DFT results

| compound | symmetry | case | functional | remark | result | measured |
|---|---|---|---|---|---|---|
| NbMo<sub>5</sub> (010) surface | C2/m, monoclinic | 8.9-Å-thick slab | HSE03 | doubtful | average DOS within approximately ±0.2 eV of the Fermi level 0.592 states/eV per atom | - |
| ScCuS<sub>2</sub> | P3m1, trigonal | - | RS-DDH | - | computed electronic band gap 1.81 eV | band gap = 2.05 eV (powder, diffuse reflection spectroscopy) |
| Ga3AlN2As2 | P3m1 | - | DFT (LDA) | - | average DOS within approximately ±0.4 eV of the Fermi level 0.134 states/eV per atom | - |
| K<sub>2</sub>S<sub>2</sub>O<sub>5</sub> | P2<sub>1</sub>/m, monoclinic | neutral K vacancy (site 2 of 2), 36-atom supercell, referenced to the pure elements | hybrid DFT (HSE06) | doubtful: it includes the strain energy of another functional's geometry | E<sub>f</sub> 4.59 eV | - |
| Cu<sub>2</sub>InBi<sub>2</sub>Se<sub>2</sub>O<sub>4</sub> | I4/mmm, tetragonal | - | r2SCAN+rVV10 | - | unit cell dimension a 3.801 Å; unit cell dimension c 24.59 Å | - |
| Hf2PtGe2 | C2/m | (010) surface, 8.1 Å film | hybrid DFT (HSE06) | - | computed electronic band gap 0.00 eV | - |
| Hf4ZrS10 | P-3m1 | Nb substituting for Hf (site 1 of 2), 1 in 12 | r2SCAN+D3(BJ)-ATM | doubtful | computed largest gap near E<sub>F</sub> 0.652 eV | - |
| Ti<sub>3</sub>Mo<sub>3</sub>Ge<sub>2</sub>Si | P31m, trigonal | - | DFT (LDA) | - | average DOS within approximately ±0.4 eV of the Fermi level 0.805 states/eV per atom | - |